Calculated properties

- Hf2TiMo3C2 in P3m1: PET-OMat-S (machine-learned potential) cell volume per atom 15 Å³ per atom
- Pb3 S1 Se3 Zn1 in Amm2, No. 38, P = 1.5 GPa: r2SCAN cell volume per atom 27 Å³ per atom
- Rh (rhodium) in R-3m, No. 166: GFN1-xTB (tight binding) cell volume per atom 14 Å³ per atom [observed: Rh (Fm-3m): volume = 13.75 Å³/atom (diffraction)]
- Cd1 Mn1 Si1 in P4/nmm, No. 129: HSE06 cell volume per atom 19 Å³ per atom
- Nb4 Pt1 Ru5 in C2/m, No. 12: HSE06 cell volume per atom 15 Å³ per atom
- wolframite-type NiMoO4 in P2/c, -2% biaxial strain in the (001) plane: r2SCAN cell volume per atom 10 Å³ per atom
- NbSe2 in Fmm2: SCAN+rVV10 cell volume per atom 22 Å³ per atom [observed: NbSe2 (P-6m2): volume = 22.24 Å³/atom (diffraction)]
- Hf1 S6 Sn1 Sr2 in P4mm, No. 99: SevenNet-0 (machine-learned potential) cell volume per atom 27 Å³ per atom
- Mo1 O8 V2 in P1, No. 1, P1 ordering: r2SCAN cell volume per atom 13 Å³ per atom [observed: Mo1 O8 V2 (Cmm2): volume = 13.18 Å³/atom (diffraction)]
- CsBrCl₂ (cesium dichlorobromide) in P6₃/mmc, No. 194, biaxial ε∥ = +3%, (0001) plane: vdW-DF cell volume per atom 52 Å³ per atom
- Ca2 O6 Sr1 U1 in R-3, No. 148: PBEsol cell volume per atom 16 Å³ per atom
- Al1 Ru3 U2 in P6₃/mmc, No. 194: r2SCAN cell volume per atom 17 Å³ per atom
- RuPtP in F-43m: MS1 cell volume per atom 14 Å³ per atom
- Mg1 Nb2 in I4/mmm, No. 139: r2SCAN cell volume per atom 19 Å³ per atom
- orthorhombic MnCoSi: PBEsol cell volume per atom 11 Å³ per atom [observed: volume = 12.27 Å³/atom (diffraction)]
- Co1 Fe1 Mn1 Pt1 in I-4m2, No. 119: SevenNet-l3i5 (machine-learned potential) (remark: not the ground state; doubtful: it relaxed to a cell whose proportions differ from the given one's by over 8%) cell volume per atom 13 Å³ per atom
- Pb2 Se2 Te1 Zn1 in I-4m2, No. 119: AM05 cell volume per atom 35 Å³ per atom
- Al2O3 in Pnma: PBEsol (remark: doubtful: a label or description may not fit the structure that was computed) cell volume per atom 11 Å³ per atom [observed: Al2O3 (R-3c): volume = 8.47 Å³/atom (300 K, diffraction)]
- CdLi2SiTe4 in I-42m: r2SCAN cell volume per atom 31 Å³ per atom
- Hg1 S2 Te1 Zn2 in I-4m2, No. 119: r2SCAN cell volume per atom 24 Å³ per atom
- L10 NiPt: r2SCAN-L cell volume per atom 13 Å³ per atom
- VMo3 in Fm-3m, at 5 GPa: SG4 cell volume per atom 14 Å³ per atom
- Ga3 Ir5 in Cmmm, No. 65: r2SCAN cell volume per atom 14 Å³ per atom
- 10H-zinc sulfide in P6₃mc, No. 186: HSE06 cell volume per atom 20 Å³ per atom [observed: volume = 19.76 Å³/atom (10-layer polytype, diffraction)]
- Cs1 F6 Mg1 Sc1 in P312, No. 149: PBEsol cell volume per atom 18 Å³ per atom
- Ta6NiAs2 in P-62m: SevenNet-l3i5 (machine-learned potential) cell volume per atom 17 Å³ per atom
- C₁₈H₁₆Cl₂N₄Pd in P-1, No. 2, P = 1 GPa: r2SCAN+D3(BJ) cell volume per atom 10 Å³ per atom [observed: C18H16Cl2N4Pd (P-1) at ambient pressure: volume = 10.46 Å³/atom (100 K, diffraction)]
- Al1 In2 N4 Y1 in P4/mmm, No. 123: PBEsol cell volume per atom 12 Å³ per atom
- Cu4B4TeSSe6 in P1: BEEF-vdW cell volume per atom 18 Å³ per atom
- As1 Cs1 Na2 in Fm-3m, No. 225: PBEsol+D3 cell volume per atom 28 Å³ per atom
- Fe8 Mn1 Ni3 in Pmmm, No. 47, P = 10 GPa: PBEsol cell volume per atom 11 Å³ per atom
- Al4 Cu1 Ni1 in P3m1, No. 156, biaxial ε∥ = -3%, (10-10) plane: EAM (force field) cell volume per atom 15 Å³ per atom